GaSr₃N₃ [P6₃/m, no. 176] by r²SCAN -> theoretical bandgap energy 0.9 eV
ZrOTe [P4/nmm, no. 129] by HSE06+D3 -> theoretical bandgap energy 1.2 eV
orthorhombic perovskite barium uranate(IV) by r²SCAN -> theoretical bandgap energy 0.5 eV
NaSbTe2 [R-3m] by HSE06 -> theoretical bandgap energy 1.2 eV; vs lab value: NaSbTe2 (alloy, Fm-3m): band gap 0.47 eV
MgAlO₅P [P2₁/c, no. 14] by HSE06 -> theoretical bandgap energy 7.0 eV
InAsTe₃ [P2₁/m, no. 11] by optB86b-vdW -> theoretical bandgap energy 0.0 eV
InZn₂AgS₄ [I4̄2m, no. 121] by LDA -> theoretical bandgap energy 1.0 eV; vs lab value: Ag0.5In0.5ZnS2 (alloy): optical gap 1.95 eV (solid solution of ZnS and AgInS2)
ordered InTe₀.₅Se₀.₅ [R3m, no. 160] by DD-RSH-CAM with spin-orbit coupling -> theoretical bandgap energy 1.2 eV
TiZn8Si7Sb16 [I-4] by HSEsol -> theoretical bandgap energy 1.0 eV
cupromolybdite (Mo₂Cu₃O₉) by HSE06 -> theoretical bandgap energy 3.5 eV
MoHfN₂ [R3̄m, no. 166] by HSE06 -> theoretical bandgap energy 0.0 eV
In₂ZnCu₂S₅ [C222₁, no. 20] by HSE06 -> theoretical bandgap energy 1.5 eV
Cd₇Hg₁₆Mg₈GeS₃₂ [I4̄2m, no. 121] by HSEsol -> theoretical bandgap energy 1.0 eV
La12Y11GaO24(O2)12 [Cm] by HSE06 -> theoretical bandgap energy 5.1 eV
Al₃BC₃ [P6₃/mmc, no. 194] by HSE06 -> theoretical bandgap energy 2.6 eV
CdK₄O₃ [Cc, no. 9] by G0W0 with spin-orbit coupling -> theoretical bandgap energy 3.2 eV